At the PET-OMAD-S (machine-learned potential) level, Zr5HfN6 (C2/m) ((010) in-plane biaxial strain of +0.75%) shows an average volume per atom of 12 Å³/atom.
At the SevenNet-0+D3(BJ) (machine-learned potential) level, ZrHf2Se6 (P-3m1) shows an average volume per atom of 24 Å³/atom.
According to PBE, Hf4CN3 (Cmmm) has an average volume per atom of 12 Å³/atom.
At the PBEsol level, Re2YSiC (Cmcm) shows an average volume per atom of 15 Å³/atom.
According to PBEsol, NiAs-type CrAs (P63/mmc) has an average volume per atom of 15 Å³/atom. As measured, CrAs (Pnma) has a volume of 15.57 Å³/atom (diffraction).
According to PBE, ordered V3As1.5P0.5 (Cmc2_1) has an average volume per atom of 14 Å³/atom.
According to PBEsol+D3(BJ), ordered ZnSe0.5Te0.5 (R3m) ((0001) in-plane biaxial strain of +1.5%) has an average volume per atom of 25 Å³/atom.
At the PET-OMat-S (machine-learned potential) level, KAsO3 (Fd-3m) (at 8 GPa) shows an average volume per atom of 12 Å³/atom. Experiment gives KAsO3 (P21/c) at ambient pressure a volume of 17.18 Å³/atom (100 K, diffraction).
At the PBE level, TaGaSr2O6 (I4/m) shows an average volume per atom of 13 Å³/atom. When it is measured, the volume is 12.27 Å³/atom (298 K, diffraction).
According to CHGNet 0.3.0 (machine-learned potential), Hf3Ge2 (P4/mbm) has an average volume per atom of 19 Å³/atom.
At the PBE+D3(BJ) level, In2SbBr (Cm) shows an average volume per atom of 33 Å³/atom.
According to PET-OMat-S (machine-learned potential), Ti2HfCN2 (Immm) (-0.8% biaxial strain in the (100) plane) has an average volume per atom of 10 Å³/atom.
According to PET-MAD-S 1.6 (machine-learned potential), Al5PAs3Sb (Cm) has an average volume per atom of 24 Å³/atom.
At the r2SCAN level, rock-salt ScP shows an average volume per atom of 19 Å³/atom. Measurements on it find a volume of 18.74 Å³/atom (diffraction).
At the vdW-DF2 level, TiSi (Cmmm) ((100) in-plane biaxial strain of +2%) shows an average volume per atom of 16 Å³/atom.
According to LDA, OsCaO2Se (P4/mmm) (pressurized to 3 GPa) has an average volume per atom of 15 Å³/atom.
At the PBEsol level, AuLuK2I6 (Fm-3m) shows an average volume per atom of 40 Å³/atom.
According to PBE+U, Ga2Rh2Gd3 (Pbcm) has an average volume per atom of 22 Å³/atom.
According to WC, In2TeP (Ama2) has an average volume per atom of 26 Å³/atom.
At the PBE level, ordered Si0.5Ge0.5 (P3m1) (pressurized to 1 GPa) shows an average volume per atom of 22 Å³/atom.
At the PBEsol level, TiZrO4 (P4/mmm) shows an average volume per atom of 10 Å³/atom.
According to LDA, ordered Ge0.5Si2.5N4 (I-4) (+1.5% axial strain in the [110] direction) has an average volume per atom of 10 Å³/atom.
According to PET-OMAD-S (machine-learned potential), Ti2PbSrO6 (I-42m) ((001) in-plane biaxial strain of +3%) has an average volume per atom of 12 Å³/atom.
At the PBE level, PbSrO3 (Cmcm) shows an average volume per atom of 15 Å³/atom. In the lab, PbSrO3 (Pnma) shows a volume of 14.54 Å³/atom (diffraction).
According to SevenNet-l3i5 (machine-learned potential), ZnSiPAs (R3m) has an average volume per atom of 21 Å³/atom.
According to r2SCAN, NbScLaNaO6 (C2/m) has an average volume per atom of 13 Å³/atom.
At the PBEsol level, BiAg2S3 (P2_1/c) shows an average volume per atom of 23 Å³/atom.
At the PBE level, rock-salt CsCl (Fm-3m) (-1% uniaxial strain along [111]) shows an average volume per atom of 44 Å³/atom. Measurements on unstrained CsCl (Fm-3m) find a volume of 43.24 Å³/atom (diffraction).
At the MACE-MPA-0 (machine-learned potential) level, VTaC (P3m1) shows an average volume per atom of 13 Å³/atom.
At the PBE+D3(BJ) level, SnTiSe4 (P3m1) shows an average volume per atom of 23 Å³/atom.
At the rev-vdW-DF2 level, Mn2SbBr (R3m) shows an average volume per atom of 22 Å³/atom.
According to PET-MAD-S 1.6 (machine-learned potential), KNi2Se2 (I4/mmm) (+2% biaxial strain in the (001) plane) has an average volume per atom of 20 Å³/atom. Experimentally, unstrained KNi2Se2 (I4/mmm) has a volume of 20.49 Å³/atom (300 K, diffraction).